Simulation summary

TaAg3 (space group P-6m2); r2SCAN meta-GGA; B_0 128 GPa
B5NPAs3 (space group Imm2, orthorhombic); MACE-MPA-0 (machine-learned potential); B_0 154 GPa
HfGe (space group Immm, orthorhombic); DFT (PBEsol); B_0 129 GPa
InNiZrLi (space group P4222, tetragonal); MACE-MPA-0 (machine-learned potential); B_0 77 GPa
VCr (space group Imma); HSE06 hybrid DFT; B_0 247 GPa
CuY (space group Cmcm, orthorhombic); DFT (PBEsol); B_0 73 GPa [expt.: CuY (Pm-3m): bulk modulus = 70.1 GPa (single crystal, from measured single-crystal elastic constants)]
AuSr2P (space group R3m, rhombohedral); HSE06 hybrid DFT; B_0 30 GPa
Zn2Mg2Sr (space group I4/mmm, tetragonal); DFT (PBEsol); B_0 40 GPa
dicesium pentasulfide (space group C2/m, monoclinic); r2SCAN meta-GGA; B_0 20 GPa
GaTlCs2Cl6 (space group P4/mmm, tetragonal); PET-OMAD-S (machine-learned potential); B_0 26 GPa
ordered AuAlSe0.5S1.5 (space group C2, monoclinic); DFT (PBEsol); B_0 51 GPa
radium oxide (space group P63mc, hexagonal); GAM; B_0 42 GPa
barium monogermanide (space group P-1, triclinic); DFT (PBEsol); B_0 31 GPa
Zr6O2N (space group P-31m, trigonal), on the lattice of Zr6C2N; SevenNet-0 (machine-learned potential); B_0 138 GPa
VNi2Se6 (space group C2/m); rVV10; B_0 42 GPa
AlMo4Ti (space group C2/m, monoclinic); PET-OMat-S (machine-learned potential); B_0 185 GPa
Al6Zn6Y2La (space group Fmmm, orthorhombic); r2SCAN meta-GGA; B_0 86 GPa
Sr2Zr2N5 (space group P4/mmm); DFT-LDA; B_0 127 GPa
Cu2AgSbSe4 (space group I-42m, tetragonal); r2SCAN meta-GGA; B_0 60 GPa
HfNF (space group R-3m, rhombohedral); DFT (PBEsol); B_0 191 GPa
Ca3SO6 (space group R-3, rhombohedral), on the lattice of Ca3SeO6; r2SCAN meta-GGA; B_0 90 GPa
Pd5MoSi4 (space group P4/mmm, tetragonal); r2SCAN meta-GGA; B_0 187 GPa
SrCd4Mg (space group P4/mmm); MACE-MPA-0 (machine-learned potential); B_0 29 GPa
full-Heusler GaMnCo2; r2SCAN meta-GGA; B_0 185 GPa